First-principles data

crystal, space group, system, method, calculated smallest valence-to-conduction band gap at the same k-point [eV], lab value
rock-salt BaTe, Fm-3m, -2.4% uniaxial strain along [001], GW (G0W0 from PBE), 2.948, -
Pb4SSeTe2, "P2/m, No. 10", -, optB88-vdW, 0.651, -
ZrHf3O8, "Cmmm, No. 65", -, HSE06 hybrid DFT, 5.126, -
In3Ru, "P42/mnm, No. 136", "+3% uniaxial strain along [110], other dimensions held", HSE06@PBE, 0.925, -
AgSrOF, "P4/nmm, No. 129", at 4 GPa, HSE06@PBE, 1.664, -
Zn6K2O7, "P42/mnm, No. 136", +1.5% biaxial strain in the (100) plane, HSE06 hybrid DFT, 2.490, -
Ge3Si3N8, "Pm, No. 6", +0.5% uniaxial strain along [001], HSE06@PBE, 4.723, -
ZnCdSe2, "P3m1, No. 156", -, PBE0@PBE, 2.331, "ZnCdSe2 (alloy, F-43m): band gap 2.1 eV (experimental value quoted from Adachi's 2009 compilation)"